First-principles data

r²SCAN predicts that TiMoReS6 (titanium molybdenum rhenium sulfide) (P3m1) has a DOS within ~0.2 eV of EF of 0.335 states/eV per atom, a spin polarization around the Fermi energy of 47.35 % and a largest on-site spin moment of 0.486 μ_B.
GLLB-SC gives PbCdS2 (P3m1) an electron effective mass of 0.47 m_0.
WC gives RbCrVCl6 (rubidium chromium vanadium chloride) (P-31c) (+0.5% biaxial strain in the (0001) plane) a net magnetization of 0.67 μ_B/atom.
PBE0 gives the Rb-Pb-Bi compound RbPbBi (P6_3mc) a computed VBM–CBM gap of 0.97 eV.
GGA-PBEsol predicts that Cu2HgSnSe2S2 (Fmm2) (-1.6% biaxial strain in the (001) plane) has a volume per atom of 22.3 A^3/atom.
Measurements on unstrained Bi2Se3 (R-3m) find a volume of 28.38 Å³/atom (diffraction). GGA-PBEsol gives Bi2Se3 (bismuth selenide) (P31c) (-1% biaxial strain in the (10-10) plane) a volume per atom of 28.3 A^3/atom.
GGA-PBEsol predicts that CeNF (R-3m) has a single-crystal elastic constant C13 of 90.56 GPa, a single-crystal elastic constant C33 of 189.9 GPa, a single-crystal elastic constant C44 of 68.45 GPa, a Poisson's ratio from the Hill-averaged bulk and shear moduli of 0.297, a longitudinal wave speed cL in a polycrystal of 5.656 km/s and an aggregate shear-wave velocity VS of 3.037 km/s.
PET-OMat-S (machine-learned potential) gives BaLa2CuS5 (I4/mcm) (remark: without LO-TO splitting) an ω_max(Γ) of 330 1/cm.
HSE gives MgZn5Se2Te4 (P3m1) (-2.4% biaxial strain in the (0001) plane) a unit cell dimension a of 4.162 Å, a lattice constant c of 21.41 Å, a density ρ of 5.269 g cm⁻³, an average nearest-neighbor distance ⟨dNN⟩ of 2.562 Å, a minimum distance from Se to its nearest neighbors of 2.464 Å and a distance from Se to its farthest first-shell neighbor of 2.522 Å.
GFN1-xTB (tight binding) predicts that the Nb-Co compound Nb15Co (Cmmm) (+0.8% uniaxial strain along [010]) has a strain energy of 0.554 meV atom⁻¹ and a σ (uniaxial, tension positive) of 0.863 GPa.
r²SCAN predicts that the Fe-Pt compound Fe5Pt3 (P4/mmm) has a net magnetization of 2.02 μ_B/atom.
rVV10 predicts that C6H3Cl3 (C2/c) has a harmonic mean of the directional hole effective masses of 1.826 m_0.
r²SCAN gives LaYAl2O6 (lanthanum yttrium aluminum oxide) (Imm2) (+0.8% uniaxial strain along [100]) a distance from Al to its farthest first-shell neighbor of 1.919 Å and an average transverse strain of -0.167 %.
HSEsol predicts that CrMnAs2 (Pmn21) (+1% biaxial strain in the (100) plane) (remark: doubtful: it relaxed to a cell whose proportions differ from the given one's by over 8%) has a net magnetization of 1.75 μ_B/atom.
N12 gives Sn4SeS3 (Pm) (-2.4% biaxial strain in the (010) plane) a strain energy of 4.958 meV atom⁻¹ and an average in-plane stress (tensile positive) of -1.275 GPa.
GGA-PBEsol predicts that SnPtS4 (tin platinum sulfide) (P-4m2) has a volume per atom of 21.7 A^3/atom.